Simulation summary

PET-MAD-S 1.6 (machine-learned potential) run on Ta16AgAu in C2/m finished: volume = 17.9 Å³ per atom
rev-vdW-DF2 run on MnTe₂ (manganese ditelluride) in P6₃mc, #186 finished: volume = 25.3 Å³ per atom [experiment: MnTe2 (Pa-3): volume = 27.89 Å³/atom (diffraction)]
DFT-PBEsol run on HgSb₂SeSCl₂ in Cm, #8 finished: volume = 26.8 Å³ per atom
DFT-r2SCAN run on AgAuLa₂Mg₄ in Amm2, #38, +2.4% biaxial strain in the (010) plane finished: volume = 25.3 Å³ per atom
MACE-MPA-0 (machine-learned potential) run on ZrGe₂O₆ in P-31m, #162 finished: volume = 10.9 Å³ per atom
DFT-r2SCAN run on Sc3In2Al2N7 in R3m finished: volume = 10.8 Å³ per atom
r2SCAN+rVV10 run on MnSeTe in P3m1, #156 finished: volume = 23.5 Å³ per atom
r2SCAN+rVV10 run on SnNbSSe₃ in Cm, #8 finished: volume = 24.4 Å³ per atom
DFT-HSE06 run on RhW in Pmma, #51 finished: volume = 14.4 Å³ per atom
r2SCAN+rVV10 run on SnMo₂HfS₈ in P2/m, #10, at 4 GPa finished: volume = 18.7 Å³ per atom
BEEF-vdW run on YCaSeS in R3m, #160 finished: volume = 23.8 Å³ per atom
CHGNet 0.3.0 (machine-learned potential) run on V₂Sc in P6/mmm, #191, +3% biaxial strain in the (0001) plane finished: volume = 17.5 Å³ per atom
EAM (force field) run on Ni₇PtCoFe₃ in Pmmm, #47, -1% biaxial strain in the (001) plane finished: volume = 11.2 Å³ per atom
PET-OMAD-S (machine-learned potential) run on KSbN₂ in Fd-3m, #227 finished: volume = 22.0 Å³ per atom
DFT-r2SCAN run on MoAu₂O₄ in Fd-3m, #227 finished: volume = 14.9 Å³ per atom
DFT-PBEsol run on TaNb4Ru5 in P2/m, +0.8% uniaxial strain along [001] finished: volume = 15.5 Å³ per atom
SOGGA run on MgBa₂B₂O₆ in R-3m, #166 finished: volume = 12.1 Å³ per atom [experiment: volume = 12.38 Å³/atom (diffraction)]
DFT-r2SCAN run on Ti2NbN3 in Immm, -3% biaxial strain in the (010) plane finished: volume = 9.5 Å³ per atom
DFT-PBEsol run on ordered Hg₀.₅Zn₀.₅O in R-3m, #166 finished: volume = 13.4 Å³ per atom
HSE12s run on Cu₂W₂NbTa₃ in Pmm2, #25 finished: volume = 16.0 Å³ per atom
DFT-r2SCAN run on BiCsSSe in R3m, #160 finished: volume = 32.5 Å³ per atom
DFT-HSE06 run on In₄Pt₃IrSr₂ in P-4m2, #115 finished: volume = 23.0 Å³ per atom
DFT-PBEsol run on CuRuW in I4mm, #107, +2% biaxial strain in the (110) plane finished: volume = 13.9 Å³ per atom
DFT-r2SCAN run on SnAl₂PbO₆ in Amm2, #38 finished: volume = 11.3 Å³ per atom